Computed values

Compound	Symmetry	Case	Functional	Remark	Static permittivity	expt.
4H-ZnS	-	shear strain of +1.5% between the [11-20] and [1-100] directions	DFT (PBEsol)	-	8.9	unstrained ZnS (phase not stated): static permittivity = 8.4 (low frequency)
Sc2InGaN4	P2/m	-	DFT (PBEsol)	-	64.7	-
Li5NCl2	R-3m	-	DFT (PBEsol)	-	10.1	-
GaI3O9	P63	using the AlI3O9 cell parameters	DFT (PBEsol)	-	10.9	-
ScAl2N3	P63mc	using the GaAl2N3 cell parameters	DFT (PBEsol)	-	10.0	-
wurtzite AlN	P63mc	-0.75% uniaxial strain along [11-20]	DFT (PBE)	-	8.7	unstrained AlN (hexagonal, P63mc): static permittivity = 9.1
HfSn3O8	Pmmm	(010) biaxial strain, ε_∥ = +4.5%, ε_⊥ = 0	DFT (PBEsol)	doubtful	21.4	-
SnO	Pmn21	-	PBE+D3(BJ)	-	15.1	SnO (tP4, P4/nmm): static permittivity = 9.72
zinc-blende CdS	-	-	DFT (PBE)	doubtful	10.3	CdS (hexagonal, P63mc): static permittivity = 8.9 (single crystal)
ferroelectric orthorhombic ZrO2	-	ε_[001] = +0.8%, uniaxial	DFT (PBE)	-	29.3	ZrO2 (phase not stated): static permittivity = 25 (gate dielectric)
ordered CsCl0.5Br0.5	P4/mmm	+1.5% biaxial strain parallel to (001)	DFT (PBEsol)	-	10.1	-
rhombohedral BaTiO3	-	ε_[0001] = -1%, uniaxial	DFT (PBE)	doubtful	35.0	unstrained BaTiO3 (trigonal, R3m): static permittivity = 500 (173 to 203 K, approximate, below 1e8 Hz)
B3 AlAs	-	+0.75% biaxial strain parallel to (001)	DFT (PBEsol)	-	11.6	unstrained AlAs (F-43m): static permittivity = 10.06 (300 K, derived from the measured refractive index)
ordered Ba0.5Ca0.5ZrO3	Pmm2	-	DFT (PBEsol)	-	37.2	-
SrCN2	R-3m	using the CaCN2 cell parameters	DFT (PBE)	-	6.6	-
Sr2MgWO6	I4/m	at 10 GPa	DFT (PBE)	-	17.8	-
WMoTe4	P-6m2	-	PBE+D3(BJ)	doubtful	18.6	-
ferroelectric LiTaO3	R3c	-	DFT (PBEsol)	-	40.5	static permittivity = 45 (single crystal)
ordered Sn0.5Si0.5O2	Cmmm	+0.75% biaxial strain parallel to (001)	DFT (PBE)	-	14.1	-
beta-Si3N4	P63/m	+0.8% biaxial strain parallel to (11-20)	DFT (PBEsol)	-	8.3	unstrained Si3N4 (β, P63/m): static permittivity = 7.9 (ceramic, 298 K)
3C-GaP	-	-	DFT-LDA	-	12.5	static permittivity = 11.1 (zincblende, 298 K)
tetragonal BaO2	I4/mmm	-	PBE+D3(BJ)	-	15.8	static permittivity = 10.7 (298 K, at 2 MHz)
t-HfO2	-	-3.6% biaxial strain parallel to (001)	DFT (PBEsol)	doubtful	31.2	HfO2 (phase not stated): static permittivity = 25 (gate dielectric)
fluorite-type SrCl2	Fm-3m	-	DFT (PBE)	-	8.6	static permittivity = 9.19 (298 K)
4H-SiC	-	at 4 GPa	DFT (PBEsol)	-	10.5	SiC (4H, P63mc) at ambient pressure: static permittivity = 9.7 (300 K)
MgCl2	P42/mnm	-	DFT (PBEsol)	-	7.8	-
Cs2AgInCl6 double perovskite	Fm-3m	-	DFT (PBEsol)	doubtful	9.9	-
Ca4Te3Se	Pm-3m	-	DFT (PBEsol)	-	14.9	-
In3Al2BN6	P31m	ε_[0001] = -0.5%, uniaxial	DFT (PBE)	doubtful	13.7	-
ordered InGa0.5Al0.5O3	P-6m2	+1.2% biaxial strain parallel to (0001)	DFT (PBEsol)	-	11.8	-
Cu2ScAlO4	P-3m1	using the Cu2GaAlO4 cell parameters	DFT (PBEsol)	-	11.5	-
ordered Mg0.25Cd0.5Zn0.25S	P3m1	ε_[11-20] = -3.6%, uniaxial	DFT (PBEsol)	-	8.7	-